Calculated properties

formula & symmetry & experiment & theory & cell volume per atom [Å3/atom] \\
\hline
P2NH3S2 & Cm & - & r2SCAN+D4 & 16.4 \\
PbBiS2F & P4/nmm & - & vdW-DF3-opt2 & 22.7 \\
Sr2Fe2O5 & No. 139 & Sr2Fe2O5 (Ima2): volume 13.57 Å³/atom (diffraction) & r2SCAN+U & 13.4 \\
RuReO4 & No. 109 & - & PBEsol & 10.5 \\
YBi2 & No. 12 & - & r2SCAN+rVV10 & 29.4 \\
TlNi2Se2 & I4/mmm & volume 20.28 Å³/atom (diffraction) & r2SCAN & 20.2 \\
AgZrSe2 & No. 164 & - & r2SCAN+rVV10 & 21.4 \\
CsTaF6 & No. 166 & - & PBE & 20.8 \\
VCo5Ni2 & No. 47 & - & r2SCAN & 10.9 \\
TiVCu2Sn2 & P63/mmc & - & r2SCAN & 16.5 \\
PH3S & No. 2 & - & r2SCAN+D4 & 14.8 \\
Rb2MoO4 & No. 160 & Rb2MoO4 (C2/m): volume 20.24 Å³/atom (diffraction) & r2SCANh & 24.2 \\
Ca3PbSe4 & No. 221 & - & r2SCAN+rVV10 & 26.7 \\
K2Ba2W3O12 & No. 5 & - & r2SCAN & 17.9 \\
Sr3Ta2O8 & No. 166 & - & HSE06 & 15.9 \\
RbYSe2 & No. 194 & - & r2SCAN & 31.0 \\
SbTe2 & No. 12 & - & r2SCAN+rVV10 & 33.2 \\
Bi2O2(NO3)(OH) & No. 8 & - & optB86b-vdW & 12.8 \\
CdGeN2 & No. 122 & - & r2SCAN+rVV10 & 12.9 \\
PbSe & R3 & PbSe (Fm-3m): volume 28.71 Å³/atom (diffraction) & r2SCAN+rVV10 & 36.0 \\
HgAu2S2 & No. 76 & - & r2SCAN+rVV10 & 23.1 \\
reidite (ZrSiO4) & I41/a & volume 9.81 Å³/atom (diffraction) & PBE & 10.1 \\
Mg3Sb2 & P-3m1 & volume 26.18 Å³/atom (diffraction) & PBE & 26.6 \\
Cs2NiP2 & No. 63 & - & r2SCAN+rVV10 & 29.1 \\